We ran GGA-PBEsol on MnRh5Cu2 (space group #139) (+1.6% biaxial strain parallel to (100)) and found that its calculated bandgap energy is 0.0 eV. When Hf2Zn3Si (space group #69) is calculated with r²SCAN, the volume per atom is 16 Å³ per atom. When Hf2TiS6 (space group #12) is calculated with r²SCAN+D3(BJ), the S-site bond length averaged over the 3 nearest neighbours is 2.497 angstrom. We ran r²SCAN on rhombohedral AgBiSe2 and found that its lattice parameter a is 4.170 angstrom, its unit-cell parameter c is 19.80 angstrom, its density is 7.935 g/cm3 and its ⟨dNN⟩ is 2.897 angstrom. Experimentally, AgBiSe2 (R-3m) has a = 4.165, c = 19.793 Å (diffraction). Experimentally, AgBiSe2 (P-3m1) has a density of 7.95 g/cm³ (300 K, X-ray density). When Zr2TiSi2 (space group #127) is calculated with PET-OMAD-S (machine-learned potential), the polycrystalline shear modulus in the Voigt-Reuss-Hill approximation is 70.98 GPa, the polycrystalline Young's modulus (Hill) is 180.0 GPa, the elastic constant C11 is 209.4 GPa, the elastic constant C12 is 90.44 GPa, the elastic constant C13 is 97.57 GPa and the elastic constant C33 is 175.2 GPa. When LaTaN2O (space group #69) (uniaxial strain ∥ [100]: +3%) is calculated with SevenNet-l3i5 (machine-learned potential), the volume per atom is 14 Å³ per atom. We ran r²SCAN on Ba4Bi2S (space group #139) (pressure: 4.5 GPa) and found that its electron band mass is 0.38 m_0. We ran r²SCAN on PbCd6S7 (space group #160) and found that its calculated min. direct gap is 1.619 eV. We ran PBEsol+DMFT on MgCu5S5Se (space group #156) (-1.5% biaxial strain parallel to (0001)) and found that its largest local d moment surviving at long times in the paramagnet is 0.038 μB, its largest equal-time local magnetic moment of any d shell is 0.569 μB and its quasiparticle mass enhancement factor m*/mb is 1.037. We ran r²SCAN on CsBiS2 (space group #160) and found that its volume per atom is 31 Å³ per atom. We ran MACE-MPA-0 (machine-learned potential) on MnBi2AlO6 (space group R3) (remark: without LO-TO splitting) and found that its ω_max(Γ) is 568 1/cm. When an atomically thin sheet of AmOBr is calculated with PBEsol+U, the highest spin magnetic moment among all atomic sites is 5.354 μB. We ran PET-OMAD-S (machine-learned potential) on TaNbAs2 (space group #8) (remark: without LO-TO splitting) and found that its ω_max(Γ) is 272 1/cm. We ran GGA-PBEsol on PtS (space group #216) and found that its volume per atom is 19 Å³ per atom. When PtS (P42/mmc) is measured, the volume is 18.36 Å³/atom (diffraction). We ran r²SCAN+rVV10 on HgPbS (space group #156) and found that its calculated bandgap energy is 0.4 eV. When Fe2AgAl3 (space group P4/mmm) is calculated with PBEsol+DMFT, the largest local d moment surviving at long times in the paramagnet is 0.422 μB, the largest equal-time local magnetic moment of any d shell is 1.669 μB and the quasiparticle mass enhancement factor m*/mb is 1.534. We ran MACE-MPA-0 (machine-learned potential) on HgIn4Sb4Te (space group #160) and found that its compression modulus is 40 GPa. We ran GGA-PBEsol on ScTi2N3 (space group #164) and found that its elastic constant C33 is 503.6 GPa, its elastic constant C44 is 206.4 GPa, its ν_VRH is 0.214, its longitudinal sound speed in the polycrystalline material is 10.08 km s⁻¹, its isotropic aggregate VS is 6.082 km s⁻¹ and its θD^el is 935.2 K. When an atomically thin sheet of GeSeTe (biaxial strain ε∥ = +1%) is calculated with PBEsol+SOC (remark: doubtful), the vacuum work function is 5.2 eV. We ran SevenNet-0 (machine-learned potential) on BaYO6I (space group #149) (remark: without LO-TO splitting) and found that its ω_max(Γ) is 628 1/cm. When Ca3CoO (space group #221) is calculated with GGA-PBEsol (remark: without LO-TO splitting), the ω_max(Γ) is 328 1/cm. When Sr2In6Ge (space group #164) is calculated with MACE-MPA-0 (machine-learned potential), the enthalpy of formation is -0.3 eV atom⁻¹. We ran HSE06@PBE on a sheet of InGaSSe (+0.75% biaxial strain in its plane) and found that its calculated min. direct gap is 2.947 eV. We ran GGA-PBEsol on CoRu5Sn6 (space group #12) (-2.4% biaxial strain parallel to (001)) and found that its net magnetic moment μ is 0.2 μ_B/atom.